Simulation summary

We ran GGA-PBE on TiMoN (I41md) and found that its density of states within about 0.4 eV of the Fermi level is 0.749 states/eV per atom and its energy relative to the I-4m2 order is -12.48 meV/atom.
When CuRb$_{2}$SbCl$_{6}$ (No. 225) is calculated with GGA-PBEsol, the hole mass (harmonic mean over directions) is 0.366 m_e.
We ran GGA-PBE on ordered Hf$_{0.5}$Zr$_{0.5}$GeO$_{4}$ (No. 12) (ε_[010] = +1.5%, uniaxial) and found that its hole mass (harmonic mean over directions) is 1.747 m_e, its energy relative to the unstrained cell is 2.396 meV/atom and its uniaxial stress, positive in tension is 4.620 GPa.
We ran PBE+D3(BJ) on CdIn2Se4 (I-42m) and found that its volume is 28 Å³ per atom.
We ran GGA-PBEsol on a sheet of SnZrS$_{4}$ (using the ZrSnSe$_{4}$ cell parameters) and found that its mean distance to the nearest neighbour is 2.566 Å, its height between the outermost atoms is 2.806 Å and its mean distance from the S site to its 3 nearest neighbours is 2.595 Å.
When a sheet of tin monosulfide is calculated with TPSS (remark: doubtful: the k-points may have missed a band edge, or a crossing of bands), the electron affinity is 3.0 eV.
When HfTiSi2 (P21/m) is calculated with PBEsol+D3(BJ), the density of states at the Fermi level is 0.229 states/eV per atom.
When lanthanum yttrium oxide (No. 156) (uniaxial [1$\bar{1}$00] strain of -2.25%, laterally clamped) is calculated with GGA-PBE (remark: doubtful: the k-points may have missed a band edge, or a crossing of bands), the electron effective mass is 1.08 electron masses.
When Zr$_{2}$N$_{2}$O (No. 1) (uniaxial [001] strain of -4.5%, laterally clamped) is calculated with GGA-PBE (remark: doubtful), the electron effective mass is 0.90 electron masses.
When ZrN (Fm-3m) (on the lattice of TiN) is calculated with GGA-PBEsol, the density of states within about 0.2 eV of the Fermi level is 0.253 states/eV per atom, the mean Fermi velocity is 12.36 10⁵ m/s, the shear modulus (Hill average) is 257.5 GPa, the Young's modulus (Hill average) is 685.2 GPa, the elastic constant C11 is 1521 GPa and the elastic constant C12 is 249.7 GPa. In the lab, unstrained ZrN (cubic rocksalt, Fm-3m) shows a shear modulus of 157 GPa. In the lab, unstrained ZrN (fcc, Fm-3m) shows a Young's modulus of 510 GPa.
When a sheet of Ba3ICl5 (on the lattice of Pb3ICl5) is calculated with HSE06@PBE, the calculated smallest direct gap is 5.322 eV.
When WGeSi (I4mm) (-2% biaxial strain in the (001) plane) is calculated with PET-OMat-S (machine-learned potential), the volume is 14 Å³ per atom.
We ran DFT-LDA on TaC$_{2}$ (No. 191) and found that its calculated band gap is 0.0 eV.
When Ni$_{6}$Pd$_{3}$PtMn$_{2}$ (No. 25) is calculated with AM05, the density of states within about 0.4 eV of the Fermi level is 1.168 states/eV per atom, the spin polarisation near the Fermi level is -31.43 % and the largest spin moment on one atom is 3.675 μB.
We ran DFT-LDA on a sheet of ordered In$_{0.5}$Ga$_{0.5}$Se$_{0.5}$Te$_{0.5}$ (+2.4% in-plane biaxial strain) (remark: doubtful) and found that its ionization energy is 5.4 eV.
We ran GGA-PBEsol on WTa (No. 10) and found that its density of states within about 0.2 eV of the Fermi level is 0.770 states/eV per atom.
We ran vdW-DF-cx on c-boron nitride (remark: doubtful: it includes the strain energy of another functional's geometry) and found that its formation energy is -1.4 eV per atom. As measured, BN (F-43m) has a formation enthalpy of -1.379 eV/atom (cubic (c-BN), 298 K).
We ran MACE-MPA-0 (machine-learned potential) on AlGa$_{2}$LuO$_{6}$ (No. 146) (remark: without LO-TO splitting) and found that its highest zone-center phonon is 663 cm⁻¹.
We ran GGA-PBE on WC-type vanadium nitride (remark: doubtful) and found that its density of states within about 0.2 eV of the Fermi level is 0.156 states/eV per atom.
When GeSi$_{2}$O$_{6}$ (No. 21) (under biaxial strain of -1% in the (100) plane) is calculated with PET-OMat-S (machine-learned potential), the volume is 15 Å³ per atom.
When ordered WGe$_{0.5}$Si$_{1.5}$ (No. 38) is calculated with GGA-PBE, the volume is 14 Å³ per atom.
When 6H-zinc sulfide ((0001) biaxial strain, ε$_{∥}$ = +1.6%, ε$_{⊥}$ = 0) is calculated with Stillinger-Weber (force field), the energy relative to the unstrained cell is 4.858 meV/atom and the mean in-plane stress, positive in tension is 2.385 GPa.
We ran PET-MAD-S 1.6 (machine-learned potential) on TiPtSi2 (Pmn21) (-2% biaxial strain in the (100) plane) and found that its volume is 14 Å³ per atom.
We ran r2SCAN meta-GGA on AlZr2NbO8 (I-4) (-3% uniaxial strain along [001], other dimensions held) and found that its energy relative to the unstrained cell is 11.51 meV/atom and its uniaxial stress, positive in tension is -11.46 GPa.
When Sn3GeO8 (Immm) is calculated with HSE06@PBE, the calculated band gap is 2.4 eV.
We ran DFT-LDA on TlAl2CAs (P4mm) (remark: doubtful) and found that its density of states within about 0.2 eV of the Fermi level is 0.141 states/eV per atom.
When a sheet of gallium antimonide is calculated with HSE03 (remark: doubtful: this k-mesh is coarse for a metal), the work function is 5.3 eV.
We ran GGA-PBEsol on Li$_{2}$K$_{2}$GeSe$_{4}$ (No. 70) (remark: doubtful: it includes the strain energy of another functional's geometry) and found that its formation energy is -1.0 eV per atom.
When TiMo7 (P2/m) is calculated with AM05, the density of states within about 0.2 eV of the Fermi level is 0.529 states/eV per atom.
When aluminum antimonide (No. 216) is calculated with SevenNet-0 (machine-learned potential), the volume is 30 Å³ per atom. In the lab, it shows a volume of 28.86 Å³/atom (diffraction).
When Zn4TeSe3 (P-43m) is calculated with HSE06@PBE, the calculated smallest direct gap is 1.830 eV.
We ran PET-OMat-S (machine-learned potential) on V6AlSb (Pm-3) (-3% biaxial strain in the (111) plane) and found that its volume is 14 Å³ per atom.